How well do first-principles methods describe C12H22CdCl2N4S2 (P-1)?

Volume
- calculated, r2SCAN+rVV10: 10.37 Å³/atom
- lab: 10.82 Å³/atom (293 K, diffraction)